Computed values

Al3As2Sb (Imm2, No. 44) was studied in r2SCAN (remark: doubtful: it includes the strain energy of another functional's geometry), where its E_form equals -0.49 eV/atom.

Within Vashishta (force field), wurtzite InP (P6_3mc, No. 186) (-2% biaxial strain parallel to (0001)) (remark: without LO-TO splitting) is found to have a highest optical phonon frequency at Γ of 367 1/cm. Measurements on unstrained InP (zinc blende, F-43m) find a highest zone-centre phonon of 305 cm⁻¹ (single crystal, 300 K, Raman scattering).

Within r2SCAN, Ge2BiSb3Te8 (Cm, No. 8) (at 1 gigapascals) is found to have a lattice parameter along the a axis of 26.83 angstrom, a cell length b of 4.271 angstrom, a c of 7.407 angstrom, a ρ_calc of 6.836 g/cm3, an average nearest-neighbour interatomic distance of 2.941 angstrom and a shortest bond length from Sb to its first coordination sphere of 2.950 angstrom.

MgIr2O4 (Fd-3m, No. 227) was studied in PBE, where its lowest q = 0 optical phonon frequency ν_opt (minus sign if imaginary) equals 127.7 1/cm.

ordered AlP0.5As0.5 (R3m, No. 160) was studied in PBE+D3 (remark: without LO-TO splitting), where its highest optical phonon frequency at Γ equals 420 1/cm.

Within PBEsol, Nb4AlC3 (P6_3/mmc, No. 194) (uniaxial strain ∥ [1-100]: +1.5%) is found to have an average Poisson strain of -0.377 %.

Within PBEsol, HgLiTe (Pnma, No. 62) is found to have a V/N of 23.3 A^3/atom.

Within LDA, AlB5N6 (R32, No. 155) (-1% biaxial strain parallel to (0001)) is found to have a harmonic mean of the directional hole effective masses of 0.961 m_0.

ordered ZnSe0.5Te0.5 (P3m1, No. 156) (strained +4.5% in shear between [11-20] and [1-100]) was studied in PET-OMAD-S (machine-learned potential), where its lowest q = 0 optical phonon frequency ν_opt (minus sign if imaginary) equals 43.97 1/cm.

Within PET-MAD-S 1.6 (machine-learned potential), Al3B5Ge (Amm2, No. 38) is found to have a V/N of 10.0 A^3/atom.

Within LAK, TaSiC2 (P3m1, No. 156) (remark: doubtful: it includes the strain energy of another functional's geometry) is found to have an E_form of -0.06 eV/atom.

Within PBE, cubic PbTiO3 (Pm-3m) (started as Pmmm) is found to have a shear sound speed (polycrystalline) of 3.362 km/s and a θD from elastic constants of 480.2 K. Measurements on PbTiO3 (P4mm) find a Debye temperature of 337 K (polycrystal, calorimetric, specific heat).

Within r2SCAN, TaNiSi (F-43m, No. 216) is found to have a V/N of 14.9 A^3/atom.

In2GaP3 (Cm, No. 8) (ordered Cm structure) was studied in LDA, where its E_form equals -0.26 eV/atom.

Within PBEsol, W3SiC4 (P-43m, No. 215) (cell parameters taken from Sn3SiC4) is found to have an electronic density of states near the Fermi level (within about 0.2 eV) of 0.568 states/eV per atom.

PtPdSe4 (P21/c) (+3% biaxial strain in the (001) plane) was studied in rev-vdW-DF2, where its lattice parameter along the a axis equals 5.962 angstrom, its cell length b equals 6.102 angstrom, its c equals 7.013 angstrom, its ρ_calc equals 8.038 g/cm3, its average nearest-neighbour interatomic distance equals 2.484 angstrom and its shortest bond length from Se to its first coordination sphere equals 2.466 angstrom.

YScNb2O8 (P2, No. 3) (-0.75% biaxial strain parallel to (001)) was studied in PBEsol, where its lattice parameter along the a axis equals 4.969 angstrom, its cell length b equals 5.357 angstrom, its c equals 5.177 angstrom, its ρ_calc equals 5.417 g/cm3, its average nearest-neighbour interatomic distance equals 1.949 angstrom and its shortest bond length from Y to its first coordination sphere equals 2.245 angstrom.

alpha-GaPO4 was studied in PBE, where its E_form equals -2.10 eV/atom. Measurements on GaPO4 (P3121) find a formation enthalpy of -1413 kJ/mol (trigonal).

Within PBE+D3(BJ), ordered ReS0.5Se1.5 (P-6m2, No. 187) is found to have a V/N of 18.3 A^3/atom.

Pb2SSe (Fd-3m) was studied in GLLB-SC, where its me* equals 0.16 m_0.

sinoite (Si2N2O) (uniaxial strain ∥ [010]: +2.4%) was studied in PBE, where its maximum first-shell bond length around nitrogen equals 1.752 angstrom and its average Poisson strain equals -0.437 %.

cubic Heusler Mn3Ge was studied in MACE-MPA-0 (machine-learned potential), where its ΔE relative to P63/mmc equals 19.21 meV atom⁻¹.

Within optB88-vdW, MoReSe4 (P-6m2, No. 187) is found to have an electronic density of states near the Fermi level (within about 0.2 eV) of 0.676 states/eV per atom.

Within PET-OMat-S+D3(BJ) (machine-learned potential), CdCl2 (R-3m, No. 166) (-1.5% biaxial strain parallel to (0001)) is found to have a V/N of 24.8 A^3/atom. When unstrained CdCl2 (R-3m) is measured, the volume is 24.94 Å³/atom (diffraction).

Na2CoCrO4 (P-3m1, No. 164) was studied in PBEsol (remark: doubtful), where its harmonic mean of the directional hole effective masses equals 6.668 m_0.

Within HSE06@PBE, Sn2Ge3SiN8 (Cm) (+1.2% uniaxial strain along [001]) is found to have a computed direct band gap of 2.225 eV.

Within PBEsol, GePb4C5 (R3m) is found to have a ρ_calc of 9.332 g/cm3, an average nearest-neighbour interatomic distance of 2.037 angstrom, a lattice parameter along the a axis of 3.238 angstrom, a c of 56.51 angstrom and a mean first-shell distance at the Pb site of 2.811 angstrom.

In5GaP6 (P-4m2) was studied in PBEsol, where its computed Eg equals 0.64 eV.

Sc4InGaN6 (C2/m) (-4.5% biaxial strain in the (001) plane) was studied in PET-OMat-S+D3(BJ) (machine-learned potential), where its V/N equals 10.6 A^3/atom.

Na2AgCuO4 (Amm2, No. 38) (+0.5% biaxial strain parallel to (100)) was studied in PBE, where its V/N equals 14.9 A^3/atom.

Within PBE, ordered Sr0.5Ca0.5SnO3 (P4/mmm, No. 123) is found to have a me* of 0.19 m_0.

GaIn3N4 (P-43m) was studied in LDA, where its V/N equals 14.2 A^3/atom.